{"compound": "rhombohedral ordered Mg₀.₈Zn₀.₂O", "space_group": "R3̄m", "method": "r²SCAN", "calculated smallest direct gap [eV]": 4.234}
{"compound": "monoclinic TeSe₂", "space_group": "C2", "system": "uniaxial ε_[010] = -3%, ε⊥ = 0", "method": "r2SCAN+D3(BJ)", "calculated smallest direct gap [eV]": 0.855}
{"compound": "monoclinic SrY₂F₈", "space_group": "C2/m", "system": "-1% strain applied along the [001] axis", "method": "HISS", "calculated smallest direct gap [eV]": 10.62}
{"compound": "orthorhombic MgS₂", "space_group": "Pnnm", "method": "r²SCAN", "calculated smallest direct gap [eV]": 2.323}
{"compound": "cubic Li₃As", "space_group": "Pm3̄n", "method": "GGA-PBEsol", "calculated smallest direct gap [eV]": 0.881}
{"compound": "monoclinic KRbAg₂ZrTe₄", "space_group": "P2", "method": "HSE", "calculated smallest direct gap [eV]": 2.133}
{"compound": "KRbTeSe", "space_group": "P3m1", "method": "N12-SX", "calculated smallest direct gap [eV]": 1.918, "hole mass (harmonic mean over directions) [m_e]": 1.256}
{"compound": "orthorhombic AlTaO₄", "space_group": "Cmmm", "method": "GGA-PBEsol", "calculated smallest direct gap [eV]": 1.810}
{"compound": "Y4Se3S3", "space_group": "Pmc21", "system": "on the lattice of La4Se3S3", "method": "HISS", "remark": "doubtful: a control may not isolate what it is meant to, or may not be quite as described", "calculated smallest direct gap [eV]": 2.281}
{"compound": "hexagonal LiVO₂", "space_group": "P6₃/mmc", "method": "HSE", "calculated smallest direct gap [eV]": 2.064}
{"compound": "Al3P2As", "space_group": "I-4m2", "system": "+0.5% biaxial strain in the (001) plane", "method": "HSE", "calculated smallest direct gap [eV]": 2.588, "energy relative to the unstrained cell [meV/atom]": 0.411, "mean in-plane stress, positive in tension [GPa]": 0.655}
{"compound": "rhombohedral GeSbSe₃", "space_group": "R3̄", "method": "HSE06+D3(BJ)", "calculated smallest direct gap [eV]": 0.392}
{"compound": "tetragonal ScGaAl₂N₄", "space_group": "P4̄2m", "system": "uniaxial ε_[001] = -4.5%, ε⊥ = 0", "method": "WC", "calculated smallest direct gap [eV]": 3.481}
{"compound": "chalcopyrite ZnGeN₂", "system": "+0.5% biaxial strain parallel to (001)", "lab value": "unstrained ZnGeN2 (Pna21): band gap = 3.2 eV", "method": "HSE", "calculated smallest direct gap [eV]": 2.964}
{"compound": "trigonal Sc₃GaAl₂N₆", "space_group": "P3m1", "method": "GGA-PBEsol", "calculated smallest direct gap [eV]": 3.071}
{"compound": "monoclinic YNbO₄", "space_group": "P2/c", "system": "-1.2% strain applied along the [100] axis", "lab value": "unstrained YNbO4 (monoclinic fergusonite, C2/c): band gap = 4.55 eV (powder, UV-vis diffuse reflectance)", "method": "HSE", "calculated smallest direct gap [eV]": 5.418, "energy relative to the unstrained cell [meV/atom]": 1.393, "uniaxial stress, positive in tension [GPa]": -3.041}
{"compound": "rhombohedral Pb₃MgSe₂Te₂", "space_group": "R3m", "system": "+1% biaxial strain parallel to (101̄0)", "method": "r²SCAN", "calculated smallest direct gap [eV]": 1.082}
{"compound": "GeSi5", "space_group": "P3m1", "system": "-1.5% biaxial strain in the (0001) plane", "method": "DFT-LDA", "calculated smallest direct gap [eV]": 1.573}
{"compound": "orthorhombic RuGa₂", "space_group": "Fddd", "system": "P = 3 GPa", "method": "mBEEF", "remark": "doubtful: the gap is so narrow that the bands may be crossed or inverted", "calculated smallest direct gap [eV]": 1.194}
{"compound": "rhombohedral ZnPbO₃", "space_group": "R3̄", "method": "HISS", "calculated smallest direct gap [eV]": 2.174}
{"compound": "hexagonal KAgF₂", "space_group": "P6₃/mmc", "method": "DD-PBE0", "calculated smallest direct gap [eV]": 6.394}
{"compound": "orthorhombic ordered Sc₀.₇₅In₀.₂₅N", "space_group": "Cmmm", "system": "+1.5% biaxial strain parallel to (001)", "method": "DSH", "calculated smallest direct gap [eV]": 2.009}
{"compound": "orthorhombic AlSbO₄", "space_group": "Cmmm", "method": "r2SCAN0", "calculated smallest direct gap [eV]": 4.951}
{"compound": "TiSSe", "space_group": "Pnma", "system": "on the lattice of ZrSSe", "method": "GW (G0W0 from r2SCAN)", "calculated smallest direct gap [eV]": 1.302}
{"compound": "monoclinic Cs₅H₃F₂", "space_group": "C2/m", "method": "HSE", "calculated smallest direct gap [eV]": 3.890}
{"compound": "monoclinic HgZnSeS", "space_group": "Cc", "system": "+1.2% strain applied along the [010] axis", "method": "DSH", "calculated smallest direct gap [eV]": 1.473}
{"compound": "tetragonal Ti₂ZrNi₄Sb₄", "space_group": "I4̄2m", "system": "shear strain of +3% between the [100] and [001] directions", "method": "DD-r2SCANH+SOC", "calculated smallest direct gap [eV]": 1.291}
{"compound": "tetragonal BeAg₂GeS₄", "space_group": "I4̄2m", "system": "lattice fixed to that of BeAg₂SnS₄", "method": "HSE", "calculated smallest direct gap [eV]": 1.700}
{"compound": "monoclinic Cs₂PbZn₂O₄", "space_group": "C2/m", "method": "M11", "calculated smallest direct gap [eV]": 8.085}
{"compound": "trigonal In₃GaPAs₃", "space_group": "P3m1", "method": "r2SCAN+SOC", "remark": "doubtful: the gap is so narrow that the bands may be crossed or inverted", "calculated smallest direct gap [eV]": 0.113}
{"compound": "tetragonal AgGaO₂", "space_group": "I4̄2d", "system": "+2.4% strain applied along the [110] axis", "lab value": "unstrained AgGaO2 (β, cristobalite structure, Pna21): band gap = 2.18 eV", "method": "r²SCAN", "calculated smallest direct gap [eV]": 0.626}
{"compound": "tetragonal ordered In₀.₅Al₀.₅Sb", "space_group": "I4̄2d", "method": "PBEsol+D3", "calculated smallest direct gap [eV]": 0.486}